Compound; Space group; System; observed; Method; Result
Cu3Au-type TiIr3; -; under 8 GPa; TiIr3 (Pm-3m) at ambient pressure: volume 14.21 Å³/atom (diffraction); HSE06; mean atomic volume 13.8 Å³/atom
α-Ta2C; -; under +3.38% shear between [1-100] and [0001]; -; HSE06; average Fermi velocity 5.168 10⁵ m/s
Co3CuAg4; P3m1; -; -; rVV10; "near-Fermi-level density of states (DOS, window half-width ≈ 0.2 eV) 0.670 states/eV per atom; spin polarisation in the vicinity of the Fermi level -52.07 %; maximum local spin moment 1.772 μB"
rhombohedral Sb6MoO12; No. 148; -; -; HSE06; calculated band gap E_g 3.12 eV